First-principles data

Task: estimate the LDA+U result for a freestanding sheet of neodymium tritelluride in Cmcm, no. 63 (1-layer).
Answer: spin polarisation near the Fermi level -2.96 % and largest atomic spin magnetic moment 2.894 μB

Q: What does DFT (LDA) give for the (111) face of USn3 in Pm-3m, no. 221 (film 5.2 angstroms in thickness) (remark: not the ground state)?
A: The spin polarisation near the Fermi level is 68.80 %.

Task: estimate the SOGGA result for Sr4TiCoO8 in Cmmm, no. 65.
Answer: spin polarisation near the Fermi level -69.61 % and largest atomic spin magnetic moment 0.706 μB

Task: estimate the r2SCAN+rVV10 result for Ti(Zr) in Ba2ScZrO6 in Fm-3m, no. 225 (sublattice concentration 1/4).
Answer: spin polarisation near the Fermi level -53.73 %, cell spin magnetic moment 3.942 μB and largest atomic spin magnetic moment 0.240 μB

Task: estimate the DFT (PBEsol) result for MgMnIn4Se7S in Cm, no. 8.
Answer: spin polarisation near the Fermi level 49.66 % and largest atomic spin magnetic moment 4.025 μB

Task: estimate the DFT (PBEsol) result for Mn(Hf) in rock-salt hafnium(III) nitride in Fm-3m, no. 225 (doped with 12.5% manganese).
Answer: spin polarisation near the Fermi level -9.17 %

Q: What does DFT (r2SCAN) give for Se(P) (site 1 of 3) in Zr2Co12P7 in P-6, no. 174 (sublattice concentration 1/14) (remark: doubtful: the average over energy may be far from the value at the Fermi level itself, and can even change the other way)?
A: The spin polarisation near the Fermi level is 24.64 %.

Q: What does SOGGA give for the (010) face of Fe5PtPdNi3 in Amm2, no. 38 (film 3.6 angstroms in thickness) (remark: doubtful)?
A: The spin polarisation near the Fermi level is -56.51 %.

Q: What does DFT (PBEsol) give for TbTl3 in Pm-3m (remark: not the ground state)?
A: The spin polarisation near the Fermi level is -73.86 % and the largest atomic spin magnetic moment is 5.802 μB.

Task: estimate the DFT (r2SCAN) result for Mg(Si) in CoNiSi in Pnma, no. 62 (sublattice concentration 1/8).
Answer: spin polarisation near the Fermi level -23.26 %

Task: estimate the DFT (PBEsol) result for the (100) face of Fe4Pt3Pd2 in C2/m, no. 12 (film 8.0 angstroms in thickness) (remark: doubtful).
Answer: spin polarisation near the Fermi level -66.59 %

Task: estimate the DFT (r2SCAN) result for Sc2Mn2CSi2 in I4/mmm.
Answer: spin polarisation near the Fermi level 4.23 % and largest atomic spin magnetic moment 1.009 μB

Task: estimate the DFT (r2SCAN) result for the (11-20) face of CoCu5Al in R3m, no. 160 (film 3.8 angstroms in thickness).
Answer: spin polarisation near the Fermi level -19.71 % and largest atomic spin magnetic moment 2.110 μB

Task: estimate the hybrid DFT (HSE06) result for Mg7TiH16 in Fm-3m (remark: doubtful).
Answer: spin polarisation near the Fermi level -57.00 %

Task: estimate the DFT (r2SCAN) result for V(Ti)⁰ (next to 2 C and 4 N) in Ti4CrCN4 in C2/m, no. 12 (30-site supercell) (remark: not the ground state).
Answer: spin polarisation near the Fermi level -3.26 %, cell spin magnetic moment 6.573 μB and largest atomic spin magnetic moment 2.367 μB

Task: estimate the DFT (r2SCAN) result for Mo substituting for W in WIrO6 in Fm-3m (1 in 4) (remark: doubtful).
Answer: spin polarisation near the Fermi level 20.57 %, cell spin magnetic moment 5.242 μB and largest atomic spin magnetic moment 0.537 μB

Q: What does HSE03 give for Nb(In) in Ni3In in P63/mmc, no. 194 (sublattice concentration 1/6) (remark: doubtful: the average over energy may be far from the value at the Fermi level itself, and can even change the other way)?
A: The spin polarisation near the Fermi level is -16.85 %.

Task: estimate the DFT (r2SCAN) result for Al(V) in MgV2O4 in I41/amd, no. 141 (sublattice concentration 1/8).
Answer: spin polarisation near the Fermi level 20.47 %, cell spin magnetic moment 2 μB and largest atomic spin magnetic moment 1.584 μB

Task: estimate the MGGAC result for the (100) face of FePdP in P4/nmm, no. 129 (film 7.2 angstroms in thickness) (remark: doubtful).
Answer: spin polarisation near the Fermi level -22.89 %

Q: What does hybrid DFT (HSE06) give for the (110) face of CrTaC2 in P4/mmm, no. 123 (film 4.3 angstroms in thickness) (remark: doubtful)?
A: The spin polarisation near the Fermi level is 30.07 % and the largest atomic spin magnetic moment is 2.477 μB.

Task: estimate the DFT (r2SCAN) result for VPt14Ni in P4/mmm, no. 123.
Answer: spin polarisation near the Fermi level -0.98 % and largest atomic spin magnetic moment 1.127 μB

Q: What does DFT (r2SCAN) give for the (110) face of Mn2FePtNi2 in P4mm, no. 99 (film 5.8 angstroms in thickness) (remark: doubtful)?
A: The spin polarisation near the Fermi level is -38.83 %.

Q: What does HSEsol give for the (110) face of Ir3CoSi2 in Pmc21, no. 26 (film 10.4 angstroms in thickness) (remark: doubtful: the run may have ended in a false, metastable or unconverged electronic or spin state)?
A: The spin polarisation near the Fermi level is 17.28 %.

Task: estimate the hybrid DFT (HSE06) result for the (010) face of BaAg2VS4 in I222, no. 23 (film 10.5 angstroms in thickness).
Answer: spin polarisation near the Fermi level 99.99 %

Q: What does hybrid DFT (HSE06) give for the (11-20) face of CoPt2Cu in R3m, no. 160 (film 8.0 angstroms in thickness) (remark: doubtful)?
A: The spin polarisation near the Fermi level is -11.59 %.

Task: estimate the TM result for Bi(Ta) in Ta2WVS8 in P-6m2, no. 187 (sublattice concentration 1/6) (remark: doubtful: the cells may be in different spin or electronic states, so their differences needn't come from the stated change).
Answer: spin polarisation near the Fermi level -9.33 % and cell spin magnetic moment 1.839 μB

Task: estimate the DFT (PBEsol) result for ErCuSi in P63/mmc.
Answer: spin polarisation near the Fermi level -76.38 % and largest atomic spin magnetic moment 2.643 μB
In experiments on it, the ordered moment is 9.1 μB (for Er, neutron powder diffraction).

Task: estimate the DFT (r2SCAN) result for Ce2NiGa10 in I4/mmm, no. 139 (remark: doubtful).
Answer: spin polarisation near the Fermi level 59.85 %

Q: What does DFT (r2SCAN) give for the (110) face of MnAuCuAl in F-43m, no. 216 (film 4.3 angstroms in thickness) (remark: doubtful)?
A: The spin polarisation near the Fermi level is -12.46 %.

Q: What does AM05 give for a thin (110)-oriented layer of MnAu2Zn (around 9 angstroms thick, outermost gold swapped out for silver) (remark: doubtful)?
A: The spin polarisation near the Fermi level is -27.70 %.

Q: What does DFT (PBEsol) give for V(Fe)⁰ (site 1 of 2) in Fe3Al5 in P4/mmm, no. 123 (32-site supercell)?
A: The spin polarisation near the Fermi level is -12.94 %.

Task: estimate the DFT (PBEsol) result for the (110) surface of MnNi2Ga3 in P4/mmm (5.8 Å film) (remark: doubtful).
Answer: spin polarisation near the Fermi level -17.01 %